First-principles data

Ga2 In2 N3 Sb1 in R3m (at 16 GPa) was studied in PET-OMat-S (machine-learned potential), where its volume equals 15 Å³/atom.
Within r2SCAN-L, Hf1 Rh2 Zn1 in Pmmm is found to have a volume of 15 Å³/atom.
ordered Sn0.5Ge0.5S0.5Se0.5 in R3m was studied in MS0, where its volume equals 24 Å³/atom.
Within r2SCAN, F6 Hg1 In1 Rb1 in P312 is found to have a volume of 20 Å³/atom.
Within LDA, Ga2BAs2Sb in Imm2 is found to have a volume of 21 Å³/atom.
TiMoZn4 in P4/mmm was studied in HSE06, where its volume equals 15 Å³/atom.
Ba2 O4 Ta1 in I4/mmm was studied in BLYP, where its volume equals 17 Å³/atom.
Within HSE03, Nb2TaTiSi2 in Immm is found to have a volume of 16 Å³/atom.
Within MACE-MPA-0 (machine-learned potential), Ge1 Ta1 in Fm-3m is found to have a volume of 18 Å³/atom.
Within HSE06, Ge1 La1 Mn2 Si1 in I4mm (remark: doubtful) is found to have a volume of 20 Å³/atom.
Al3 Ga2 In1 N6 in P3m1 was studied in PET-OMAD-S (machine-learned potential), where its volume equals 12 Å³/atom.
Within LDA, Br5 Cs4 Tl1 in I4 is found to have a volume of 40 Å³/atom.
Within TM, B2 RhIn is found to have a volume of 16 Å³/atom. Experiment gives it a volume of 16.32 Å³/atom (diffraction).
Ir1 Pr1 Pt1 in Imma (-1% uniaxial strain along [100]) was studied in r2SCAN (remark: doubtful: the cell isn't fully relaxed), where its volume equals 19 Å³/atom.
Within r2SCAN+SOC, La1 Pt2 Sc1 Zn1 in I-4m2 is found to have a volume of 21 Å³/atom.
YGaAl2N4 in Pmm2 was studied in r2SCAN, where its volume equals 12 Å³/atom.